Computed values

compound, space group, observed, functional, thermal expansion coefficient along the a axis at room temperature [ppm/K], coefficient of linear thermal expansion (CLTE) parallel to b at room temperature [ppm/K], αc(300 K) [ppm/K]
hcp Hf, -, "linear thermal expansion coefficient 5.9 10⁻⁶/K (polycrystal, 298 K, CRC Handbook value), linear thermal expansion coefficient 5.9 10⁻⁶/K (hcp)", r²SCAN, 5.6, 5.6, 7.9
Ba3Si6O12N2, P-3, -, r²SCAN, 6.4, 6.4, 14.6
γ-InSe, R3m, "InSe (phase not stated): linear thermal expansion coefficient 16 10⁻⁶/K (in the basal plane, 300 K), linear thermal expansion coefficient 12.4 10⁻⁶/K (along c, 300 K)", r2SCAN+rVV10, 8.5, 8.5, 13.4
orthorhombic V3B4, "Immm, #71", -, r²SCAN, 4.0, 7.7, 4.4
orthorhombic Ca5Ga2N4, "Cmce, #64", -, r²SCAN, 11.6, 9.9, 10.8
orthorhombic SiO2, "C2221, #20", "SiO2 (low quartz, P3121): linear thermal expansion coefficient 14.2 10⁻⁶/K (in the basal plane, 273 to 393 K), linear thermal expansion coefficient 14 10⁻⁶/K (along c, 273 to 833 K)", r²SCAN, 9.8, -2.2, -12.2